* LiBeBO3 (space group P-1, no. 2): DFT-PBE V/N 9 A^3/atom [measured: volume = 8.54 Å³/atom (293 K, diffraction)]
* Rb2MgPb (space group Cmcm, no. 63): DFT-r2SCAN V/N 44 A^3/atom
* Hg2ScBr5 (space group C2/m, no. 12): r2SCAN+rVV10 V/N 30 A^3/atom
* Li2U4O13 (space group I4/mmm, no. 139): r2SCAN+U V/N 16 A^3/atom
* Y2Co8Ni9 (space group R-3m, no. 166): DFT-r2SCAN V/N 12 A^3/atom
* Ba2AuBi2 (space group Ibam): DFT-r2SCAN V/N 39 A^3/atom
* B2 YIn (space group Pm-3m, no. 221): DFT-PBE V/N 27 A^3/atom [measured: volume = 27.65 Å³/atom (diffraction)]
* okayamalite (Ca2SiB2O7): DFT-HSE06 V/N 10 A^3/atom [measured: volume = 10.19 Å³/atom (diffraction)]
* Au3TeBr (space group R3m, no. 160): r2SCAN+rVV10 V/N 27 A^3/atom
* NiAs-type VS (space group P63/mmc), no spin: DFT-r2SCAN V/N 13 A^3/atom [measured: VS (P63/mmc): volume = 14.21 Å³/atom (diffraction)]
* KIBr2 (space group Pnma): r2SCAN+rVV10 V/N 34 A^3/atom
* CsAgF5 (space group P21, no. 4): DFT-r2SCAN V/N 18 A^3/atom
* Co2NiRh (space group I-4, no. 82): DFT-r2SCAN V/N 12 A^3/atom
* BeCO3 (beryllium carbonate) (space group R3, no. 146): r2SCAN0 V/N 11 A^3/atom
* Mg2InO2(BO3) (space group Pm): DFT-r2SCAN V/N 10 A^3/atom
* Mn6Fe3Ga (space group I41md): DFT-r2SCAN V/N 13 A^3/atom
* Nowotny–Juza LiMgAs: DFT-r2SCAN V/N 20 A^3/atom
* LiBiTe2 (space group R-3m, no. 166): r2SCAN+rVV10 V/N 29 A^3/atom
* Sr2ZrCl8 (space group P-1, no. 2): r2SCAN+rVV10 V/N 28 A^3/atom
* LiAuI3Br (space group Pc, no. 7), non-spin-polarized: r2SCAN+rVV10 V/N 32 A^3/atom
* (H3O)Cs3(SO4)2·H2O (space group Cm, no. 8): DFT-r2SCAN V/N 17 A^3/atom
* ThFeSi (space group P4/nmm): DFT-r2SCAN V/N 19 A^3/atom
* Pb3ZrS2 (space group P-3m1, no. 164): DFT-r2SCAN V/N 27 A^3/atom
* LaV2Ru2Ge (space group Cmcm, no. 63): r2SCAN+rVV10 V/N 18 A^3/atom
* Ba2GdBiO6 (space group C2/m, no. 12): DFT-PBE V/N 17 A^3/atom
* NaHf2N3 (space group I4/mmm): DFT-r2SCAN V/N 15 A^3/atom
* PH5Cl4 (space group C2/m, no. 12): r2SCAN+D4 V/N 18 A^3/atom
* Rb3MoCl6 (space group R-3, no. 148): r2SCAN+U V/N 33 A^3/atom
* BaIn2Se4 (space group I422, no. 97): DFT-r2SCAN V/N 32 A^3/atom
* Cs5Pd2Pb10 (space group Amm2), no spin: r2SCAN+rVV10 V/N 39 A^3/atom
* MgI2 (magnesium diiodide) (space group Pa-3, no. 205): r2SCAN+rVV10 V/N 32 A^3/atom [measured: MgI2 (P-3m1): volume = 34.18 Å³/atom (150 K, diffraction)]
* Rb2LiInI6 (space group Fm-3m): r2SCAN+rVV10 V/N 40 A^3/atom